1. SnIn2CdAs3P (P1): DFT (r2SCAN) theoretical density 5.359 g/cm^3, ⟨dNN⟩ 2.585 angstrom, unit cell dimension a 7.393 angstrom, lattice parameter b 7.404 angstrom, unit-cell parameter c 8.583 angstrom
2. scandium iridium titanium silicide (ScIrTiSi2) (C2/m): PET-OMat-S (machine-learned potential) (remark: without LO-TO splitting) highest-frequency Γ mode without LO–TO splitting 435 1/cm
3. intermetallic Ca2RhPt3 (R-3m): DFT (PBEsol) compression modulus 151 GPa
4. CrPd2Ag (P4/mmm), at 16 GPa: hybrid DFT (HSE06) V/N 14.2 Å^3/atom
5. NbSn4S8Se2 (P3m1): r²SCAN+rVV10 DOS within ~0.4 eV of EF 0.153 states/eV per atom
6. molybdenum iridium cobalt silicide (Mo4IrCoSi2) (P-4m2): PBEsol+DMFT largest lasting magnetic moment of any d shell in the paramagnetic regime 0.539 Bohr magnetons, largest instantaneous d-shell moment m_inst 1.727 Bohr magnetons, quasiparticle mass enhancement 1/Z 1.418
7. AlB2-type CrB2 (P6/mmm), +1% uniaxial strain along [0001]: DFT (LDA) DOS within ~0.4 eV of EF 0.673 states/eV per atom, largest atomic spin magnetic moment 1.425 Bohr magnetons; vs measured: unstrained CrB2 (hexagonal C32 (AlB2-type), P6/mmm): ordered moment 0.5 μB (single crystal, for Cr, neutron scattering)
8. C10H6Al2F4N4 (C2/m): DFT (LDA) calculated bandgap energy 3.69 eV
9. Ba2CuO2F2 (I4/mmm): DFT (PBEsol) formation energy from the elements -2.67 eV atom⁻¹
10. V2MoNi (P4/mmm): DFT (PBEsol) (remark: without LO-TO splitting) highest-frequency Γ mode without LO–TO splitting 297 1/cm
11. intermetallic Co3CuAl3 (R3m), +3% uniaxial strain along [0001]: HSEsol magnetic moment 0.74 μB per atom
12. Al4Ga2N5As (Cm): PET-MAD-S 1.6 (machine-learned potential) (remark: without LO-TO splitting) highest-frequency Γ mode without LO–TO splitting 753 1/cm
13. C4H12Cl2CoN20 (P4nc), at 16 GPa: vdW-DF hole eff. mass (directional harmonic avg.) 1.024 mₑ, largest atomic spin magnetic moment 0.831 Bohr magnetons
14. C2H12Al2N2 (P21/c): r²SCAN+D4+SOC V/N 9.5 Å^3/atom
15. indium gallium aluminum antimonide (InGaAl3Sb5) (Cm): DFT (r2SCAN) V/N 30.5 Å^3/atom
16. intermetallic FeRhPd2 (P4/mmm): DFT (PBEsol) magnetic moment 1.09 μB per atom